Calculated properties

According to HSE06@PBE, ZrSiC2 in P3m1, trigonal has a calculated lowest direct band-gap energy E_dir of 1.943 eV.
At the HSE06@PBE level, In2GaSe3 in C2/m, monoclinic shows a calculated lowest direct band-gap energy E_dir of 1.661 eV.
According to r2SCAN+D3(BJ), Li4MgZnSiGeO8 in Pm, monoclinic (at 4.5 GPa) has a calculated lowest direct band-gap energy E_dir of 4.909 eV.
At the HSE06@PBE level, SnMoS4 in P-6m2, hexagonal shows a calculated lowest direct band-gap energy E_dir of 1.571 eV.
At the mBJ level, MgSnS3 in P1 (on the lattice of MgTiS3) shows a calculated lowest direct band-gap energy E_dir of 1.832 eV.
According to HSE06@PBE, Ba3Sn2 in P43212, tetragonal (-1% uniaxial strain along [001]) has a calculated lowest direct band-gap energy E_dir of 0.999 eV.
In the lab, Si3N4 (Fd-3m) at ambient pressure shows a band gap of 4.85 eV (powder, soft X-ray emission and absorption). According to GFN1-xTB (tight binding), Si3N4 in P63/m (at 15 GPa, started as P63) has a calculated lowest direct band-gap energy E_dir of 5.641 eV.
At the HSE06@PBE level, delta-HAlO2 in Pmn21, orthorhombic shows a calculated lowest direct band-gap energy E_dir of 7.979 eV.
At the HSE06@PBE level, In2PAs in F-43m shows a calculated lowest direct band-gap energy E_dir of 0.803 eV.
In experiments on BN (hexagonal (h-BN), P63/mmc), the smallest direct gap is 6.45 eV (film, doped, 300 K, photocurrent excitation spectroscopy). At the GW (G₀W₀@LDA) level, h-boron nitride in P63/mmc, hexagonal (+1% biaxial strain in the (0001) plane) shows a calculated lowest direct band-gap energy E_dir of 4.845 eV.
According to PBEsol, BaSrHfTiO6 in P42/mmc (on the lattice of BaSrHfZrO6) has a calculated lowest direct band-gap energy E_dir of 2.214 eV.
According to PBEsol, HfZr2TiS8 in P-4m2 has a calculated lowest direct band-gap energy E_dir of 0.305 eV.
In experiments on CaO (Fm-3m), the smallest direct gap is 7.08 eV (assigned to Γ though others put the least direct gap at X, at an unstated temperature). At the HSE06@PBE level, CaO (calcium oxide) shows a calculated lowest direct band-gap energy E_dir of 6.020 eV.
In the lab, BaTiO3 (Pm-3m) shows a band gap of 3.41 eV (thermal gap from high-temperature equilibrium conductivity (above 600 C), conductivity minimum vs PO2). At the GW (G₀W₀@LDA) level, cubic BaTiO3 in Pm-3m (started as Pm-3m) shows a calculated lowest direct band-gap energy E_dir of 3.262 eV.
According to LDA+SOC, an atomically thin sheet of Sb (antimony) (remark: doubtful: the gap is so narrow that the bands may be crossed or inverted) has a calculated lowest direct band-gap energy E_dir of 0.214 eV.
According to HSE03, HfPtSe4 in P2/m (+1.5% uniaxial strain along [001]) has a calculated lowest direct band-gap energy E_dir of 1.042 eV.